DFT results

tetragonal GaScN<sub>2</sub> in P-4m2; HSE06; calculated smallest direct gap 4.081 eV
cubic NiHg<sub>4</sub> in Im-3m, at 1.5 GPa; PBEsol; density of states within about 0.2 eV of the Fermi level 0.259 states/eV per atom
SnBiSbTe<sub>4</sub>, 2D form, +3% uniaxial strain in its plane, at right angles to a shortest lattice vector, other dimensions held; HSE06@PBE; calculated band gap 0.83 eV
MgZnO2 in R3m; LAK; calculated smallest direct gap 2.363 eV; vs measured: MgZnO2 (alloy, P63mc): band gap = 4.5 eV (film)
rhombohedral In<sub>2</sub>PSb in R-3m; LDA; density of states at the Fermi level 0.501 states/eV per atom; shear modulus (Hill average) 26.39 GPa; Young's modulus (Hill average) 70.38 GPa; elastic constant C11 105.2 GPa; elastic constant C12 52.66 GPa; elastic constant C13 53.28 GPa
tetragonal CuGaI<sub>4</sub> in I-4, +2.25% biaxial strain in the (001) plane, other dimensions held; PBEsol; mean distance to the nearest neighbour 2.578 Å; shortest distance from Cu to its first shell of neighbours 2.577 Å; longest distance from Cu to its first shell of neighbours 2.577 Å
hexagonal Ag<sub>3</sub>Cd in P6<sub>3</sub>/mmc, +2% uniaxial strain along [11-20]; PBEsol; mean transverse strain -0.720 %
tetragonal NaMgAs in P4/nmm, -1.5% uniaxial strain along [100]; PBEsol; lowest optical phonon at the zone centre (negative if imaginary) 89.90 cm⁻¹